TaHfSi (Fmmm), on the lattice of TaNbSi; HISS; theoretical electronic band gap: 0.0 eV
Cd2Cu (P4/mmm); GGA-PBEsol; average volume per atom: 17 Å3/atom
ScNi4Au (F-43m), +2.4% uniaxial strain along [111]; r²SCAN+SOC; density of electronic states g(E) within roughly 0.2 eV on either side of the Fermi level: 0.956 states/eV per atom; strain energy per atom: 5.151 meV/atom; longitudinal stress in uniaxial tension (+) or compression (−): 5.418 GPa
CaVBr5Cl (P1); r²SCAN+rVV10; wavenumber of the lowest-lying optical phonon at the Brillouin zone centre (negative if imaginary): 24.15 1/cm
Hf2Sn (I4/mmm); optB88-vdW (remark: without LO-TO splitting); highest Γ-point phonon frequency: 146 1/cm
Ta2BeNb3 (R-3m); r²SCAN; theoretical electronic band gap: 0.0 eV
ordered In0.25Ga0.75N (R3m); GGA-PBEsol (remark: doubtful); κ_L along the c axis at 300 K: 41.22 W/mK; vs measured: In0.25Ga0.75N (alloy, P63mc): thermal conductivity = 2.8 W/(m K) (film, 608 nm, 295 K, time-domain thermoreflectance)
ZnAlAsS (R3m); r²SCAN; average volume per atom: 21 Å3/atom